DFT results

DFT (PBE) run on Au2BiAsO8 (space group C2), +3% uniaxial strain along [100] finished: volume = 17.2 Å³ per atom
r²SCAN+rVV10 run on tetragonal TiTaAl2 (space group #123) finished: volume = 16.2 Å³ per atom
DFT (PBEsol) run on trigonal Ga2AlN3 (space group #156), biaxially strained by +2% in the (11-20) plane finished: volume = 11.4 Å³ per atom
r2SCAN meta-GGA run on monoclinic GeSi2O6 (space group #5), biaxially strained by +0.5% in the (001) plane finished: volume = 13.1 Å³ per atom
PET-OMAD-S (machine-learned potential) run on Sc2GaN3 (space group P-3m1) finished: volume = 10.6 Å³ per atom
rev-vdW-DF2 run on FeNi2 (space group I4/mmm) finished: volume = 10.9 Å³ per atom
DFT (PBEsol) run on tetragonal DyCeFe2Si2 (space group #99), biaxially strained by +1% in the (001) plane finished: volume = 17.4 Å³ per atom
DFT (PBE) run on monoclinic Cr7MoN8 (space group #8), biaxially strained by +0.75% in the (001) plane (remark: doubtful) finished: volume = 8.5 Å³ per atom
DFT (PBEsol) run on monoclinic CdZn5S3Se3 (space group #8), biaxially strained by -1.5% in the (001) plane finished: volume = 21.4 Å³ per atom
DFT (PBEsol) run on orthorhombic yttrium monoaluminate finished: volume = 10.1 Å³ per atom; vs experimental value: YAlO3 (P63/mmc): volume 12.34 Å³/atom (diffraction)
RPBE run on rhombohedral Ni4GeSi3 (space group #146), biaxially strained by -1.5% in the (11-20) plane finished: volume = 12.1 Å³ per atom
MACE-MPA-0 (machine-learned potential) run on orthorhombic CoPtCu2 (space group #65) finished: volume = 12.9 Å³ per atom
r²SCAN+D3(BJ) run on trigonal SnSi2C3 (space group #156) finished: volume = 12.1 Å³ per atom
r2SCAN meta-GGA run on tetragonal Sr2PbHfO6 (space group #123) finished: volume = 14.6 Å³ per atom
MACE-MPA-0+D3(BJ) (machine-learned potential) run on GeSiN2O (space group Cc), +2% uniaxial strain along [010] finished: volume = 13.1 Å³ per atom
DFT (PBEsol) run on anti-CdI2-type dititanium monoxide, at p = 2 GPa finished: volume = 11.8 Å³ per atom
MACE-MPA-0+D3(BJ) (machine-learned potential) run on orthorhombic AlB3N4 (space group #44) finished: volume = 9.4 Å³ per atom
r2SCAN meta-GGA run on rock-salt lithium fluoride finished: volume = 8.2 Å³ per atom; vs experimental value: volume 8.17 Å³/atom (diffraction)
PET-OMAD-S (machine-learned potential) run on SrPbTi2O6 (space group I-42m), -1% biaxial strain in the (001) plane finished: volume = 11.8 Å³ per atom
vdW-DF2 run on Mo4S5Se3 (space group Cm), -1.2% biaxial strain in the (100) plane finished: volume = 21.2 Å³ per atom
PET-MAD-S 1.6 (machine-learned potential) run on hexagonal Hf3Ni (space group #194), at p = 5 GPa finished: volume = 17.9 Å³ per atom
MACE-MPA-0 (machine-learned potential) run on rhombohedral IrCu6Al (space group #166) finished: volume = 12.6 Å³ per atom
PBE+D3(BJ) run on monoclinic ZrSnSe4 (space group #12), -1% axial strain in the [001] direction finished: volume = 25.0 Å³ per atom
DFT (PBEsol) run on NaAu2 (space group Fd-3m), at 10 GPa finished: volume = 18.4 Å³ per atom; vs experimental value: NaAu2 (Fd-3m) at ambient pressure: volume 20.16 Å³/atom (diffraction)
DFT (PBE) run on orthorhombic BeCd2O3 (space group #44) finished: volume = 12.9 Å³ per atom
CHGNet 0.3.0 (machine-learned potential) run on cubic iron monoaluminide (FeAl) (space group #221), biaxially strained by +2% in the (001) plane finished: volume = 12.0 Å³ per atom; vs experimental value: unstrained FeAl (Pm-3m): volume 12.32 Å³/atom (diffraction)
SevenNet-l3i5+D3(BJ) (machine-learned potential) run on triclinic ZrNb2Si3O12 (space group #1) finished: volume = 16.2 Å³ per atom
MEAM (force field) run on Fe7Co (space group P-6m2) finished: volume = 11.7 Å³ per atom
DFT (PBEsol) run on Ti2Sn (space group P63/mmc), at 7.5 GPa finished: volume = 16.7 Å³ per atom; vs experimental value: Ti2Sn (P63/mmc) at ambient pressure: volume 17.81 Å³/atom (diffraction)
PET-MAD-S 1.6 (machine-learned potential) run on orthorhombic TaNbN2 (space group #25), Pmm2 ordering, 33% unlike pairs finished: volume = 10.8 Å³ per atom
vdW-DF-C09 run on tetragonal SrZrO3 (space group I4/mcm) finished: volume = 13.8 Å³ per atom; vs experimental value: SrZrO3 (Pnma): volume 13.79 Å³/atom (diffraction)
DFT (PBE) run on TiSiC2 (space group P63mc) finished: volume = 11.8 Å³ per atom